Computed values

ordered InSe0.5S0.5 (space group R3m) / PBE+D3(BJ) / ΔHf: -0.54 eV per atom
CoVO4 (space group Cmmm), +2% biaxial strain in the (100) plane, other dimensions held / MACE-MPA-0 (machine-learned potential) / energy relative to the unstrained structure: 8.041 meV atom⁻¹ / ⟨σ∥⟩ (tension positive): 6.164 GPa
tantalum monoarsenide (space group I4_1md), under biaxial strain of -1.5% in the (110) plane / r2SCAN / energy relative to the unstrained structure: 10.98 meV atom⁻¹ / ⟨σ∥⟩ (tension positive): -6.892 GPa
ordered In0.5Al0.25Ga0.25N (space group Pm) / HSE06@PBE / calculated bandgap: 1.62 eV
Ag3Sn (space group Pm-3m) / PET-OMAD-S (machine-learned potential) / cell volume per atom: 18.2 Å3/atom; vs measured: Ag3Sn (Pmmn): volume = 18.49 Å³/atom (diffraction)
AgCrSeTe (space group R3m) / r2SCAN / total magnetic moment per atom: 0.75 μB per atom
ScTlTe2 (space group I4/mcm) / PBEsol / unit-cell edge length a: 8.336 Å / c-axis lattice parameter: 7.306 Å / density: 6.601 g/cm³ / mean nearest-neighbour distance: 2.988 Å
ordered Ga2S1.5Te1.5 (space group Immm) / r2SCAN / cell volume per atom: 22.3 Å3/atom
Nb (space group Im-3m) / r2SCAN / cell volume per atom: 18.0 Å3/atom; vs measured: volume = 18.07 Å³/atom (diffraction)
MoIr (space group P-6m2) / RPBE / ΔHf: -0.20 eV per atom
dhcp Pd (space group P63/mmc) / r2SCAN / cell volume per atom: 15.0 Å3/atom; vs measured: Pd (Fm-3m): volume = 14.75 Å³/atom (diffraction)
PtGeSi (space group I-4m2) / PBEsol / calculated bandgap: 0.00 eV
Al6AsSb5 (space group Cm) / PBEsol / cell volume per atom: 28.2 Å3/atom
pyrochlore silver tantalate (space group Fd-3m) / PW91 / calculated lowest direct band-gap energy E_dir: 1.551 eV
CrMoC2 (space group R-3m) / SevenNet-l3i5 (machine-learned potential) / bulk modulus K: 324 GPa
Tb3Mn8Sn4 (space group P6_3mc) / PBE / ΔHf: -0.16 eV per atom